Calculated properties

rhombohedral indium vanadium oxide (In3VO7) (space group R3m) was studied in TM, where its calculated minimum direct band gap equals 2.772 eV.
wurtzite InN (sheared by +2.25% between the [1-100] and [11-20] axes) was studied in HSE06 hybrid DFT, where its calculated minimum direct band gap equals 0.683 eV, its strain energy Es equals 1.492 meV per atom and its shear stress σs equals 1.398 GPa. As measured, unstrained InN (wurtzite, P63mc) has a band gap of 0.69 eV (298 K).
monoclinic GaB4AsSb4 (space group Cm) (-1.2% biaxial strain parallel to (001)) was studied in HSE06 hybrid DFT, where its calculated minimum direct band gap equals 0.701 eV.
Within HSEsol, monoclinic ordered In0.75Ga0.25PO4 (space group C2) is found to have a calculated minimum direct band gap of 4.483 eV.
Within GLLB-SC, N (space group C2/m) (at 0.5 GPa) is found to have a calculated minimum direct band gap of 11.46 eV. When N2 (Pa-3) is measured, the optical gap is 8.5 eV (film, 6 K, VUV absorption).
Within GGA-PBEsol, cubic Ag15P4S16Cl3 (space group I-43d) (ε_biax = +3% in the (110) plane, all other strains zero) is found to have a calculated minimum direct band gap of 1.156 eV.
Within GGA-PBEsol, In2Hf2O7 (space group C2/m) is found to have a calculated minimum direct band gap of 2.613 eV.
Within sX-LDA, monoclinic tin hafnium fluoride (Sn2HfF8) (space group C2/m) is found to have a calculated minimum direct band gap of 4.795 eV.